When HfTaSi4 (space group Pmma) is calculated with LDA, the mass per unit volume is 8.672 g/cm3, the mean NN distance is 2.524 Å, the lattice parameter a is 3.606 Å, the lattice parameter b is 3.568 Å, the c lattice constant is 14.04 Å and the mean Hf-site bond distance (CN = 10) is 2.732 Å.

We ran PBEsol on HfZrO4 (space group P-4m2) (+3% biaxial strain in the (001) plane) and found that its lattice parameter a is 3.676 Å, its c lattice constant is 5.100 Å, its mass per unit volume is 8.039 g/cm3, its mean NN distance is 2.095 Å, its min. Hf–1NN distance is 2.090 Å and its longest center-to-vertex distance in the Hf coordination polyhedron is 2.090 Å.

We ran GFN1-xTB (tight binding) on ordered W₀.₇₅Mo₀.₂₅Se₂ (space group No. 25) (+3% isotropic strain within the (010) plane) and found that its volume per atom is 20.0 Å^3/atom.

When MnRuPtGa (space group No. 216) is calculated with PET-OMat-S (machine-learned potential) (remark: without LO-TO splitting), the highest Γ-point phonon frequency is 222 1/cm.

We ran SevenNet-0 (machine-learned potential) on Pb₂NI (space group No. 166) and found that its volume per atom is 27.0 Å^3/atom.

When PbBeS₂ (space group No. 140) is calculated with PET-OMat-S (machine-learned potential), the lowest zone-center optical phonon frequency (negative if imaginary) is -57.89 1/cm.

When Y₂Sc₄InN₇ (space group No. 8) (-0.75% uniaxial deformation along [100]) is calculated with LDA, the orientationally averaged effective hole mass (harmonic average) is 0.505 mₑ, the strain energy is 0.706 meV per atom and the uniaxial stress (tension positive) is -2.394 GPa.

When ScY₂Al₂N₅ (space group No. 12) is calculated with PET-OMat-S (machine-learned potential), the enthalpy of formation is -1.43 eV per atom.

When PdSeO₄ (space group No. 15) ([100], [010] shear strain component = +2.4%) is calculated with PBEsol, the orientationally averaged effective hole mass (harmonic average) is 2.420 mₑ, the strain energy is 0.605 meV per atom and the shear stress τ is 0.482 GPa.

We ran PBEsol on Ge₂HfN₄ (space group No. 6) (+1.5% isotropic strain within the (010) plane) and found that its longest center-to-vertex distance in the N coordination polyhedron is 2.124 Å and its (010) out-of-plane strain is -0.777 %.

When YSc₄N₅ (space group No. 166) is calculated with PET-OMAD-S (machine-learned potential), the elastic constant C44 is 155.7 GPa.

We ran r2SCAN on ordered Mg₀.₂₅Zn₀.₇₅S (space group No. 166) and found that its volume per atom is 16.6 Å^3/atom.

We ran PBE+U on ZnTiFeO₄ (space group No. 91) and found that its enthalpy of formation is -2.41 eV per atom.

We ran PBE on Ru₅Cu₂Al₃ (space group No. 10) (pressure: 20 GPa) and found that its electronic density of states near the Fermi level (within about 0.2 eV) is 0.932 states/eV per atom.

When FeNiO₂ (space group No. 156) (-1.2% isotropic strain within the (0001) plane) is calculated with PBE, the lattice parameter a is 2.973 Å, the c lattice constant is 14.89 Å, the mass per unit volume is 6.404 g/cm3, the mean NN distance is 2.111 Å, the min. Fe–1NN distance is 2.113 Å and the longest center-to-vertex distance in the Fe coordination polyhedron is 2.133 Å.

When unstrained Tm (hexagonal, P63/mmc) is measured, the ordered moment is 7 μB (for Tm, neutron diffraction). We ran PBE on hcp Tm ((0001) biaxial strain, ε∥ = +3%, ε⊥ = 0) and found that its highest spin moment of any atom is 1.207 μ_B.

We ran SevenNet-l3i5 (machine-learned potential) on RbSnF₃ (space group No. 221) (remark: without LO-TO splitting) and found that its highest Γ-point phonon frequency is 140 1/cm.

When Al₄P₂AsSb (space group No. 111) is calculated with PBE, the lattice parameter a is 5.738 Å, the c lattice constant is 5.747 Å, the mass per unit volume is 3.217 g/cm3, the mean NN distance is 2.458 Å, the min. Al–1NN distance is 2.427 Å and the longest center-to-vertex distance in the Al coordination polyhedron is 2.606 Å.

When ZrMoCN (space group P3m1) (+3% uniaxial strain along [0001], other dimensions held) is calculated with r²SCAN+rVV10, the electronic density of states near the Fermi level (within about 0.2 eV) is 0.772 states/eV per atom and the mean carrier speed at the Fermi energy is 2.914 10⁵ m/s.

Experiment gives Bi (R-3m) a volume of 34.99 Å³/atom (4 K, diffraction). We ran r²SCAN+rVV10 on simple cubic Bi (space group Pm-3m) and found that its volume per atom is 34.0 Å^3/atom.

When Hf9Re3FeSb (space group P63/mmc) is calculated with PBE, the lattice parameter a is 8.696 Å and the c lattice constant is 8.622 Å.

When Li2PdS2 (space group Immm) is calculated with PBE, the relative permittivity εr (electronic contribution, averaged over directions) is 7.575 and the orientationally averaged refractive index in the long-wavelength limit is 2.752.

As measured, Hf (P63/mmc) has a shear modulus of 56 GPa (hcp, polycrystal, 298 K), a Young's modulus of 137.88 GPa (hcp), a C11 of 181.1 GPa (hexagonal, single crystal, 293 K), a C12 of 77.2 GPa (hcp, single crystal, 298 K, contains 4.1 mass% Zr) and a C13 of 66.1 GPa (single crystal, 298 K). We ran PBE on α-Hf and found that its electronic density of states near the Fermi level (within about 0.2 eV) is 0.797 states/eV per atom, its G_Hill is 55.09 GPa, its Young's modulus (Voigt–Reuss–Hill average) is 141.3 GPa, its elastic constant C11 is 179.9 GPa, its elastic constant C12 is 72.84 GPa and its elastic constant C13 is 68.61 GPa.

When NbW₂Mo (space group No. 99) is calculated with PET-OMat-S (machine-learned potential), the G_Hill is 101.7 GPa, the Young's modulus (Voigt–Reuss–Hill average) is 269.0 GPa, the elastic constant C11 is 423.6 GPa, the elastic constant C12 is 169.9 GPa, the elastic constant C13 is 165.0 GPa and the elastic constant C33 is 420.3 GPa.

When GaSc4N5 (space group I4/m) is calculated with HSE03, the calculated band gap is 1.42 eV.

We ran PBEsol on vacancy-ordered double perovskite Cs₂SnCl₆ (-1.2% isotropic strain within the (001) plane) and found that its strain energy is 0.511 meV per atom and its average of the two in-plane principal stresses (tension taken as positive) is -0.230 GPa.

We ran LDA on Pb4SeTe3 (space group P4/mmm) and found that its calculated band gap is 0.30 eV.

We ran PET-OMAD-S (machine-learned potential) on Na₂Au₂PbGe (space group No. 8) (+3% isotropic strain within the (001) plane) and found that its strain energy is 7.646 meV per atom and its average of the two in-plane principal stresses (tension taken as positive) is 1.870 GPa.

We ran r2SCAN on a free-standing 2D crystal of ordered NbTe₁.₅Se₀.₅ (remark: doubtful) and found that its work function is 4.83 eV.

When AlNbO₄ (space group No. 113) is calculated with HSE06, the calculated Eg (direct) is 4.281 eV.

When V₂FeNiS₂ (space group No. 6) is calculated with PBEsol, the magnetic moment per atom is 0.16 μB/atom.

When In₅GaN₆ (space group No. 8) (uniaxially strained by +1.6% along [001], zero transverse strain) is calculated with LDA, the calculated band gap is 0.00 eV.